Simulation summary

KNaBeGeCl6 [No. 146] by r²SCAN => enthalpy of formation -1.61 eV per atom
Li9NTe3 [No. 221] by BEEF-vdW => enthalpy of formation -0.83 eV per atom
Hg2ZnO3 [No. 36] by SevenNet-l3i5 (machine-learned potential) => enthalpy of formation -0.60 eV per atom
In2Tl2Al3P7 [No. 160] by r²SCAN => enthalpy of formation -0.34 eV per atom
Sr2ScRuO6 [P4/mmm] by SevenNet-0 (machine-learned potential) => enthalpy of formation -2.41 eV per atom
C18H10Te4 [No. 2] by SevenNet-0+D3(BJ) (machine-learned potential) => enthalpy of formation 0.13 eV per atom
Co2Ga2Ge [No. 164] by r²SCAN => enthalpy of formation -0.18 eV per atom
SbGaF6 [R-3] by PBEsol => enthalpy of formation -2.42 eV per atom
Rh4CuAl5 [No. 123] by PET-OMat-S (machine-learned potential) => enthalpy of formation -0.91 eV per atom
MoAl5 [No. 150] by PBEsol => enthalpy of formation -0.24 eV per atom
ZnPd2In [No. 194] by PBEsol => enthalpy of formation -0.36 eV per atom
CuTlSe2 [P-4m2] by PBEsol => enthalpy of formation -0.20 eV per atom [observed: CuTlSe2 (I-42d): formation enthalpy -97.22 kJ/mol, or -0.2519 eV/atom (298 K, EMF with liquid electrolyte)]
Pd2Ga [I4/mcm] by HSE06 => enthalpy of formation -0.69 eV per atom [observed: Pd2Ga (Pnma): formation enthalpy -193 kJ/mol (give or take 0.021, by high-temperature direct synthesis calorimetry)]
CaAgSb [No. 187] by GAM (remark: doubtful: it relaxed to a cell whose proportions differ from the given one's by over 8%) => enthalpy of formation -0.31 eV per atom
Zr3TiV2Ge4 [No. 38] by HSE06 => enthalpy of formation -0.72 eV per atom
Nb2MoGa2 [P4/mbm] by r²SCAN => enthalpy of formation -0.34 eV per atom